Calculated properties

Zr₄NiGa (I422) by r2SCAN+rVV10 -> N(E) within ~0.4 eV of E_F 1.054 states/eV per atom
Ba5GaSi2 (I4/mcm), neutral Si interstitial, 32-atom cell by r²SCAN -> N(E) within ~0.4 eV of E_F 0.724 states/eV per atom
Mn (Cmcm), neutral Mn vacancy (11-fold site), 24-atom cell by LDA -> N(E) within ~0.4 eV of E_F 1.415 states/eV per atom, net spin magnetic moment per cell 0.002 Bohr magnetons, largest single-site spin moment (m_max) 0.004 Bohr magnetons
MgLuScB₆ (P6̄m2) by GGA-PBEsol -> N(E) within ~0.4 eV of E_F 0.252 states/eV per atom, VRH shear modulus G 172.1 GPa, Young's modulus (Voigt–Reuss–Hill average) 390.9 GPa, maximum zone-centre phonon frequency ω_max of the modelled cell 755.5 cm-1, energy relative to the composition-weighted average of MgSc₂B₆ and MgLu₂B₆ in their P6/mmm forms 3.525 meV atom⁻¹, polycrystalline Poisson's ratio ν (Hill average) 0.136
Sr2Ag3GaSn4 (P-4m2) by OFR2 (remark: doubtful) -> N(E) within ~0.4 eV of E_F 0.285 states/eV per atom
Ag6Cu (R-3), neutral Cu-on-Ag antisite, 28-atom cell by r²SCAN -> N(E) within ~0.4 eV of E_F 0.264 states/eV per atom
Ti₅Ge₃ (P6₃/mcm), point defect La_{Ti} (15-fold site), 1/20 substitution by HSE -> N(E) within ~0.4 eV of E_F 0.470 states/eV per atom
TiSiNbGe₃ (C2) by HSE -> N(E) within ~0.4 eV of E_F 0.264 states/eV per atom
Zr₂N (I4₁/amd), point defect O_{N}, 1/10 substitution by r2SCAN+D3(BJ)-ATM -> N(E) within ~0.4 eV of E_F 0.425 states/eV per atom
Cu₃Sn (I4/mmm), point defect Ni_{Cu} (site 2 of 2), 1/24 substitution by GGA-PBEsol -> N(E) within ~0.4 eV of E_F 0.265 states/eV per atom
WC-type molybdenum monocarbide, point defect Ta_{Mo}, 1/18 substitution by HSE -> N(E) within ~0.4 eV of E_F 0.185 states/eV per atom
AuAg₂Sn (I4̄m2), point defect In_{Ag} (site 1 of 2), 1/16 substitution by SG4 -> N(E) within ~0.4 eV of E_F 0.345 states/eV per atom
L10 FePt (P4/mmm) by MS1 -> N(E) within ~0.4 eV of E_F 0.601 states/eV per atom, spin polarization near E_F -39.56 %, largest single-site spin moment (m_max) 3.121 Bohr magnetons; vs measured: ordered moment = 2.8 μB (for Fe, by neutron diffraction, on a bulk sample)
Mn₂CoNi (I4̄m2), point defect Zn_{Mn} (site 1 of 2), 1/16 substitution by r²SCAN (remark: doubtful: it relaxed to a cell whose proportions differ from the given one's by over 8%) -> N(E) within ~0.4 eV of E_F 0.717 states/eV per atom, spin polarization near E_F -48.07 %, net spin magnetic moment per cell 74.35 Bohr magnetons, largest single-site spin moment (m_max) 3.727 Bohr magnetons
Ta₂MoN₃ (Pmc2₁), point defect V_{N}⁰ (next to 2 Mo and 3 Ta), 24-atom host supercell by HSE -> N(E) within ~0.4 eV of E_F 0.292 states/eV per atom
MgPd₅Te (P4/mmm), point defect Se_{Te}, 1/4 substitution by GGA-PBEsol -> N(E) within ~0.4 eV of E_F 0.295 states/eV per atom
Hf₂Pt₉Zn (P4/mmm) by GGA-PBEsol -> N(E) within ~0.4 eV of E_F 0.504 states/eV per atom
CuSbSnS₄ (Imma) by r2SCAN-L -> N(E) within ~0.4 eV of E_F 0.234 states/eV per atom
Nb₄GaC₃ (P6₃/mmc), point defect P_{C} (site 1 of 2), 16.7% P doping by GAM -> N(E) within ~0.4 eV of E_F 0.409 states/eV per atom
La₃Pt₄Ga₄ (C2/m), point defect Pd_{Pt} (6-fold site), 1/12 substitution by r2SCAN+SOC -> N(E) within ~0.4 eV of E_F 0.467 states/eV per atom
ScIn₂S₄ (Imma), point defect V_{In}⁰ (4-fold site), 28-atom host supercell by HSE -> N(E) within ~0.4 eV of E_F 0.158 states/eV per atom
Sr2Au3Ga4Bi (P-4m2), neutral Ga vacancy (site 1 of 3), 30-atom cell by v2-sregTM -> N(E) within ~0.4 eV of E_F 0.441 states/eV per atom
φ-AgIn₂ (I4/mcm), point defect Sr_{In}, 1/16 substitution by MS-PBEl -> N(E) within ~0.4 eV of E_F 0.368 states/eV per atom
YCu₆Ge₂ (P4/mmm), point defect Pb_{Ge}, 1/8 substitution by SOGGA11 -> N(E) within ~0.4 eV of E_F 0.334 states/eV per atom